Simulation summary

Calculations on orthorhombic Ga1 S1 in Pnnm with PET-MAD-S 1.6 (machine-learned potential) yield an energy of formation of -0.7 eV/atom. Measurements on Ga1 S1 (P63/mmc) find a formation enthalpy of -194.1 kJ/mol (298 K).
Calculations on a neutral Mo vacancy (site 3 of 3) in a sheet of NbMo3S8 (36-atom cell, from the pure elements) with rMS-RPBEl (remark: doubtful: it includes the strain energy of another functional's geometry) yield a defect formation energy of 6.7 eV.
Calculations on a rhombohedral Ba1 Ca2 Ga2 Zn2(112̄0) slab in R3̄m (11.4 Å thick film) with DFT-PBEsol yield a work function of 3.2 eV.
With DFT-HSE06, we obtain for tetragonal Ge2 Ru2 Zr1 in I4/mmm a calculated band gap of 0.0 eV.
With r²SCAN+D3(BJ), we obtain for a monoclinic Cs1 Te2 Ti1(001) slab in C2/c (5.9 Å thick film) a largest spin moment on one atom of 0.945 μB.
With HISS, we obtain for tetragonal Sc2 Te1 in I4/mmm a density of states within about 0.4 eV of the Fermi level of 0.687 states/eV per atom.
With revTPSS, we obtain for a neutral Mg interstitial in Mg4Au2In in R-3m (28-atom cell, from the pure elements) (remark: doubtful: it includes the strain energy of another functional's geometry) a defect formation energy of -0.1 eV.
With DFT-PBEsol, we obtain for the (110) surface of Pt8Sb in I4/mmm (11.9 Å film) a work function of 5.6 eV.
Calculations on a neutral tin vacancy defect (Va_Sn) (next to 4 S and 2 Se) in monoclinic S6 Se2 Sn3 V1 in Cm (24-atom cell, chemical potentials of the pure elements) with DFT-r2SCAN yield a defect formation energy of 3.5 eV.
Calculations on an orthorhombic ordered In₀.₅Ga₀.₅As(010) slab in Pmc2₁ (7.2 Å thick film) with MACE-MPA-0 (machine-learned potential) yield a surface energy of 0.4 J/m2.
With DFT-HSE06, we obtain for CdZnS2 in P-4m2 an energy of formation of -0.9 eV/atom.
With DFT (LDA), we obtain for substitutional antimony on the tin site (Sb_Sn) in hexagonal Si1 Sn2 Ti3 Zr3 in P6̄2m (doped with 25% antimony) a density of states within about 0.4 eV of the Fermi level of 0.615 states/eV per atom.
Calculations on a neutral silver-on-platinum antisite (Ag_Pt) in tetragonal Ag5 Pt4 in I4/mmm (27-site supercell) with DFT-PBEsol yield a density of states within about 0.4 eV of the Fermi level of 0.598 states/eV per atom.
With HLE17, we obtain for cubic Cu4 Pd1 Sb1 in F4̄3m a density of states within about 0.4 eV of the Fermi level of 0.391 states/eV per atom.
With DFT-r2SCAN, we obtain for a neutral F vacancy (site 2 of 3) in CsY2F7 in Cmmm (40-atom cell, from the pure elements) a defect formation energy of 6.9 eV.
With vdW-DF2, we obtain for a neutral strontium vacancy defect (Vac_Sr) in tetragonal Mg1 O6 Rh1 Sr2 in I4/m (30-atom cell, chemical potentials of the pure elements) (remark: not the ground state; doubtful: it includes the strain energy of another functional's geometry) a defect formation energy of 8.4 eV.
With r²SCAN+SOC, we obtain for substitutional zinc on the indium site (Zn_In) (site 2 of 2) in tetragonal Au1 In3 Ti4 in P4/mmm (1/12 substitution) a density of states within about 0.4 eV of the Fermi level of 0.877 states/eV per atom.
With r²SCAN+SOC, we obtain for BaCuMnSe3 in Cmcm a density of states within about 0.4 eV of the Fermi level of 0.478 states/eV per atom, a largest spin moment on one atom of 4.171 μB and a largest orbital moment on one atom, in size of 0.011 μB.
With HISS, we obtain for the (010) surface of CaZr5N6 in C2/m (14.6 Å film) a work function of 2.5 eV.
Calculations on monoclinic ordered Zr₀.₅Ti₀.₅O₂ in P2/c with DFT-r2SCAN yield a calculated widest gap near the Fermi level of 3.469 eV and a calculated gap between filled and empty levels of 3.469 eV. As measured, Zr0.5Ti0.5O2 (alloy, Pbcn) has a band gap of 3.65 eV (diffuse reflectance at room temperature).
Calculations on a neutral rhodium-on-lanthanum antisite (Rh_La) in cubic La1 Mg1 Rh4 in F4̄3m (24-atom cell, chemical potentials of the pure elements) with DFT-HSE06 (remark: doubtful: it includes the strain energy of another functional's geometry) yield a defect formation energy of 2.7 eV.
With DD-PBE0, we obtain for substitutional lead on the tin site (Pb_Sn) in triclinic Li2 Se3 Sn2 in P1̄ (1/10 substitution) (remark: doubtful: the cells may differ in a second way, such as a distortion that only some of them made, so their differences needn't come from the stated change) a calculated widest gap near the Fermi level of 0.724 eV and a calculated gap between filled and empty levels of 0.724 eV.
With DFT-PBEsol, we obtain for N substituting for O (site 1 of 3) in CaRuBi2O8 in P2/m (1 in 16) a substitution energy of 4.3 eV.
With DFT-r2SCAN, we obtain for orthorhombic Ag1 Al1 In1 Sc1 in Pmmm a density of states within about 0.4 eV of the Fermi level of 0.492 states/eV per atom.